First-principles data

When unstrained WS2 (P63/mmc) is measured, the volume is 17.68 Å³/atom (diffraction). vdW-DF predicts that tungstenite (WS2) [#194] (-0.75% biaxial strain in the (0001) plane) has a volume of 19.5 Å^3/atom. DFT-r2SCAN predicts that ordered KLiSe0.5Te0.5 [#99] has a conduction-band effective mass of 0.30 m₀. TM gives the hafnium indium carbide Hf2InC [#166] an average DOS within approximately ±0.2 eV of the Fermi level of 0.226 states/eV per atom and a Fermi-surface average of v_F of 6.446 10⁵ m/s. SevenNet-0 (machine-learned potential) gives V2CGe [#160] a polycrystalline shear modulus in the Voigt-Reuss-Hill approximation of 45.33 GPa, a Hill-averaged Young's modulus of 125.7 GPa, a relative energy vs. the P63/mmc polymorph of 10.27 meV atom⁻¹, a Poisson's ratio (Hill) of 0.387, a polycrystalline longitudinal elastic wave velocity v_l of 6.163 km s⁻¹ and a S-wave velocity of the polycrystalline material of 2.648 km s⁻¹.